First-principles data

| Compound | Space group | Case | Method | Remark | Result | experiment |
|---|---|---|---|---|---|---|
| CO2 | C2/c, no. 15 | - | r2SCAN+D3(BJ) | - | b 6.120 Å; D_calc 1.599 g cm⁻³; average nearest-neighbor distance ⟨d_NN⟩ 1.160 Å; lattice parameter β (conventional cell) 103.1 deg; shortest center-to-vertex distance in the C coordination polyhedron 1.160 Å; longest C–X distance (X = first-shell neighbor) 1.160 Å | CO2 (solid, Pa-3): density 1.594 g/cm³ (173 K) |
| C3H9Br2IS | C2/c, no. 15 | at 2 GPa | HSE06 hybrid DFT | doubtful: two programs disagree under PBEsol | b 9.442 Å | C3H9Br2IS (C2/c): a = 15.057, b = 9.757, c = 14.982 Å (single crystal, 293 K, single-crystal X-ray diffraction, on the paper's own axes) |
| SnF4 | C2/c, no. 15 | - | r2SCAN+D3(BJ) | doubtful | b 4.868 Å | - |
| C3H6CrN2O6 | P21/m, no. 11 | at 0.5 GPa | r2SCAN+rVV10 | - | b 6.303 Å; c-axis lattice parameter 8.062 Å; D_calc 2.083 g cm⁻³; average nearest-neighbor distance ⟨d_NN⟩ 1.194 Å; relative volume change -2.877 % | - |